Within r²SCANh, spinel Co3O4 is found to have a calculated E_g (direct) of 2.70 eV.
Within evGW0, cristobalite-type BPO4 (geometry: r2SCAN) is found to have a calculated E_g (direct) of 11.91 eV.
defect chalcopyrite CdIn2Te4 was studied in optB86b-vdW, where its calculated E_g (direct) equals 0.74 eV. When CdIn2Te4 (I-4) is measured, the smallest direct gap is 1.25 eV.
Within r²SCANh, Rb4Ge(P2S6)2 (C2/c) (on the r2SCAN+rVV10 structure) is found to have a calculated E_g (direct) of 3.12 eV.
Within DFT (PBE), BaMnO3 (P63mc, no. 186) is found to have a calculated E_g (direct) of 2.01 eV.
xenotime ErPO4 was studied in RPBE (remark: 4f levels left out), where its calculated E_g (direct) equals 5.86 eV.
Within B3LYP, perovskite GdScO3 (geometry: r2SCAN) is found to have a calculated E_g (direct) of 6.40 eV.
pyrite-type RuS2 (Pa-3) was studied in HSE06+D3, where its calculated E_g (direct) equals 2.37 eV. Experiment gives it a smallest direct gap of 1.85 eV.
Dy2S3 (Pnma) (on the r2SCAN structure) was studied in HLE17 (remark: 4f levels left out), where its calculated E_g (direct) equals 1.38 eV. As measured, Dy2S3 (Pnma) has a band gap of 1.77 eV (orthorhombic).
Within BLYP, ZrS3 (P21/m, no. 11) (remark: it relaxed far from the starting structure) is found to have a calculated E_g (direct) of 1.30 eV. In the lab, ZrS3 (P21/m) shows a smallest direct gap of 2.57 eV (ZrSe3 type, single crystal, E perpendicular to b, optical absorption).
Within B3LYP, IrS2 (Pnma) is found to have a calculated E_g (direct) of 1.80 eV. Experiment gives IrS2 (Pnma) an optical gap of 0.9 eV (orthorhombic, polycrystal, p-type).
Within LC-ωPBE, ilmenite FeTiO3 (R-3, no. 148) (at the r2SCAN+U geometry) is found to have a calculated E_g (direct) of 8.31 eV.
Within r²SCAN+rVV10, AgNbO3 (Pbcm, no. 57) is found to have a calculated E_g (direct) of 2.02 eV. In the lab, it shows a band gap of 2.8 eV (polycrystal, UV-vis absorption).
NaCeP2Se6 (P21/c, no. 14) was studied in r²SCAN0, where its calculated E_g (direct) equals 3.97 eV.
Ba2ZnSi2O7 (C2/c) was studied in HSEsol, where its calculated E_g (direct) equals 6.07 eV.
NbF5 (C2/m, no. 12) was studied in hybrid DFT (HSE06) (remark: it relaxed far from the starting structure), where its calculated E_g (direct) equals 7.21 eV.
MnPSe3 (R-3, no. 148) (r2SCAN+rVV10 optimized structure) was studied in PBE0, where its calculated E_g (direct) equals 3.14 eV. In the lab, MnPSe3 (R-3) shows an optical gap of 2.5 eV.
Within DFT (PBE), buetschliite (K2Ca(CO3)2) is found to have a calculated E_g (direct) of 4.35 eV.
rock-salt BaO was studied in PBE0, where its calculated E_g (direct) equals 4.03 eV. In experiments on it, the smallest direct gap is 3.98 eV (NaCl type, single crystal, 2 K, direct gap at X point).
nantokite (CuCl) was studied in revTPSS, where its calculated E_g (direct) equals 0.52 eV. In the lab, CuCl (F-43m) shows a band gap of 3.3 eV.
Within r²SCANh, wurtzite MgTe (r2SCAN+rVV10 optimized structure) is found to have a calculated E_g (direct) of 3.69 eV. When it is measured, the band gap is 3.49 eV (β, wurtzite, direct).
Cd4As2Br3 (Pa-3, no. 205) (r2SCAN+rVV10 optimized structure) was studied in LAK, where its calculated E_g (direct) equals 1.66 eV.
Tl4PbTe3 (I4/mcm) (on the r2SCAN+rVV10 structure) was studied in G₀W₀@HSE06, where its calculated E_g (direct) equals 0.60 eV. Experiment gives Tl4PbTe3 (I4/mcm) a band gap of 0.19 eV (tetragonal, single crystal, ellipsometry / UV-vis diffuse reflectance).
Within r²SCAN0, NaMgF3 (Pnma) is found to have a calculated E_g (direct) of 10.87 eV.
TlHgCl3 (Pnma, no. 62) (r2SCAN+rVV10 optimized structure) was studied in DD-RSH-CAM with spin-orbit coupling, where its calculated E_g (direct) equals 4.35 eV. Experiment gives it a band gap of 2.74 eV (single crystal, 292 K, optical absorption edge).
Within optB88-vdW, orthorhombic InVO4 is found to have a calculated E_g (direct) of 3.00 eV.
tetragonal AgGaS2 (geometry: r2SCAN) was studied in r²SCANh, where its calculated E_g (direct) equals 2.22 eV. Experimentally, it has a band gap of 2.6 eV.
Within r²SCAN0, Ba3Ho2P4S16 (Pbcn, no. 60) (geometry: r2SCAN) (remark: 4f levels left out) is found to have a calculated E_g (direct) of 4.36 eV.
ordoñezite (ZnSb2O6) (geometry: r2SCAN) was studied in G₀W₀@HSE06, where its calculated E_g (direct) equals 3.77 eV. When it is measured, the band gap is 3.35 eV (powder, UV-vis diffuse reflectance).
Within HSEsol, rock-salt VN (Fm-3m, no. 225) is found to have a calculated E_g (direct) of 1.18 eV.
antifluorite Na2Se was studied in rev-vdW-DF2, where its calculated E_g (direct) equals 1.98 eV.
Within HSE06+D3, double perovskite Ca2AlTaO6 is found to have a calculated E_g (direct) of 6.09 eV.